Computed values

Compound, Symmetry, Case, Functional, Remark, Result, measured
NbMoSe3Te, P3m1, -, PBE+D3(BJ), -, volume per atom 22 Å3/atom, -
AsHTe3, R-3, at 0.5 GPa, PBE+D3(BJ), -, relative change in volume ΔV/V0 -0.863 %, -
Ti3Mo5N8 (titanium molybdenum nitride), Pmm2, +3% uniaxial strain along [001], DFT-PBEsol, -, calculated band gap Eg 0.0 eV, -
AgBrCl3Li3, I4mm, +2% uniaxial strain along [110], PBE+D3, -, volume per atom 19 Å3/atom, -
Ta2WMoS8 (tantalum tungsten molybdenum sulfide), Pmm2, +0.8% uniaxial strain along [100], PBE+D3(BJ), -, unit-cell parameter a 3.258 Å; unit cell dimension b 11.96 Å; unit-cell parameter c 5.597 Å; crystallographic density Dx 6.840 g cm⁻³; mean NN distance 2.422 Å; shortest center-to-vertex distance in the Ta coordination polyhedron 2.445 Å, -
Ba2ZrSnO6, P4/mmm, -, DFT-PBE, -, volume per atom 15 Å3/atom, -
O1-LiS2Ti, -, -, revTPSS, -, density of states within about 0.2 eV of the Fermi energy 0.497 states/eV per atom; mean carrier speed at the Fermi energy 3.822 10⁵ m/s, -
Ge2S5Sc2, P-3m1, -, DFT-HSE06, -, calculated band gap Eg 1.4 eV, -
PbGe (lead germanide), F-43m, -, LDA (VWN), -, density of states within about 0.2 eV of the Fermi energy 0.200 states/eV per atom; mean carrier speed at the Fermi energy 8.239 10⁵ m/s, -
B3 MgO, -, -, DFT-PBEsol, -, average high-frequency dielectric constant 3.058; static refractive index n(0) averaged over directions 1.749; birefringence (ne − no) 0.000, "MgO (Fm-3m): refractive index = 1.71 (infrared, 1-5 um); MgO (phase not stated): electronic permittivity = 2.95 (square of refractive index, labelled sodium D line)"
BaCu2As2 (barium copper arsenide), I4/mmm, -, DFT-PBE, -, crystallographic density Dx 6.544 g cm⁻³; mean NN distance 2.676 Å; unit-cell parameter a 4.271 Å; unit-cell parameter c 11.52 Å; mean bond length between the Cu site and its 8 nearest neighbours 2.756 Å, "a = 4.446, c = 10.07 Å"
La2AgZnSb4 (lanthanum silver zinc antimonide), P-4m2, "-3% biaxial strain in the (001) plane, other dimensions held", DFT-r2SCAN, -, mean NN distance 2.972 Å; shortest center-to-vertex distance in the La coordination polyhedron 3.247 Å; first-shell La bond distance (max.) 3.627 Å, -
Al2AsSb, P3m1, -, DFT-PBE, -, calculated smallest direct gap 0.542 eV, -
GaAlN2 (gallium aluminum nitride), P3m1, +2% uniaxial strain along [0001], DFT-PBEsol, -, static dielectric constant ε0 10, -
NbSeTe, P3m1, -, PBE+D3(BJ), doubtful, density of states within about 0.4 eV of the Fermi energy 0.798 states/eV per atom, -
Sc-Bi compound ScBi, Fm-3m, -, DFT (LDA), -, bulk elastic modulus 70 GPa, -
cubic O3SrZr, Pm-3m, -, vdW-DF-C09, -, volume per atom 14 Å3/atom, O3SrZr (Pnma): volume = 13.79 Å³/atom (diffraction)
Si, Pm-3m, -, DFT-PBE, doubtful, density of states within about 0.4 eV of the Fermi energy 0.437 states/eV per atom, -
LiSbCr4O8, Imm2, -, DFT-r2SCAN, -, calculated smallest direct gap 1.911 eV, -
Fe, I4/mmm, +1.6% uniaxial strain along [100], MEAM (force field), doubtful, elastic strain energy 0.811 meV atom⁻¹; uniaxial normal stress (compression negative) 1.134 GPa, -
MgCo6P4, P-6m2, on the lattice of MgRh6P4, DFT-r2SCAN, -, calculated band gap Eg 0.0 eV, -
RuCoSi4 (ruthenium cobalt silicide), P4/mmm, -, SCAN, doubtful: it includes the strain energy of another functional's geometry, ΔHf -0.3 eV per atom, -
YRu3Si2 (yttrium ruthenium silicide), P6/mmm, -, PET-OMAD-S (machine-learned potential), -, volume per atom 16 Å3/atom, -
NbVN2 (niobium vanadium nitride), P-6m2, -, DFT-r2SCAN, -, volume per atom 10 Å3/atom, -